First-principles data

crystal	space group	method	remark	result	experiment
Bi3S5 (bismuth sulfide)	P-1	r2SCAN+rVV10	-	mean atomic volume 25.2 Å^3/atom	-
Ba2Ag4O3	R-3m	DFT-r2SCAN	the magnetic order is undecided	net magnetization 0.06 μ_B/atom	-
CaMgMo2N4 (calcium magnesium molybdenum nitride)	P-3m1	AFQMC on cohesion (with the RPA's size correction)	-	AFQMC cohesive energy 5.53 eV atom⁻¹; correlation share of E_coh 67 %	-
CuN3 (copper nitride)	I41/amd	r2SCAN+rVV10	-	formation energy per atom 0.56 eV atom⁻¹	formation enthalpy 281 kJ/mol